DFT results

Q: What does optB88-vdW give for Sr2SI2 (space group P-3m1)?
A: The formation energy is -2.26 eV atom⁻¹.

Task: estimate the DFT (LDA) result for LaZrSi3 (space group P63/mmc).
Answer: volume 20.2 A^3/atom

Q: What does rSCAN give for tetragonal Ni<sub>2</sub>YGeAs (space group I4mm, #107) (remark: doubtful: it includes the strain energy of another functional's geometry)?
A: The formation energy is -0.81 eV atom⁻¹.

Task: estimate the RPA@r²SCAN result for tetragonal TaVPt<sub>2</sub>Al<sub>2</sub> intermetallic (space group P-4m2, #115).
Answer: mixing energy relative to TaPtAl and VPtAl in the F-43m structure 25.41 meV per atom

Q: What does PET-OMat-S (machine-learned potential) give for tetragonal Ni<sub>7</sub>Al intermetallic (space group I4/mmm, #139) (-0.75% biaxial strain in the (100) plane)?
A: The volume is 10.9 A^3/atom.

Q: What does DFT-PBEsol give for hexagonal Cu<sub>3</sub>Y<sub>3</sub>SiGe<sub>2</sub> (space group P-62m, #189)?
A: The bulk modulus B<sub>0</sub> is 103 GPa.

Task: estimate the hybrid DFT (HSE06) result for monoclinic AuRbTeSe<sub>2</sub> (space group C2/c, #15).
Answer: theoretical energy band gap 1.73 eV

Q: What does DFT-PBEsol give for Ga3BP4 (space group P-4m2)?
A: The electron effective mass m* is 0.32 mₑ.

Q: What does optB88-vdW give for tetragonal B<sub>4</sub>P<sub>2</sub>AsSb (space group P-4m2, #115)?
A: The theoretical energy band gap is 0.84 eV.

Task: estimate the DFT-PBEsol result for trigonal indium gallium aluminum phosphide (InGa<sub>4</sub>AlP<sub>6</sub>) (space group P3m1, #156).
Answer: lowest q = 0 optical phonon frequency ν<sub>opt</sub> (minus sign if imaginary) 43.16 cm⁻¹

Q: What does SCAN+rVV10 give for Cs2AsBr5 (space group I4mm)?
A: The volume is 38.2 A^3/atom.

Task: estimate the MS0 result for IrSn2 (space group Fm-3m).
Answer: volume 21.1 A^3/atom
Measurements on IrSn2 (Fm-3m) find a volume of 21.22 Å³/atom (diffraction).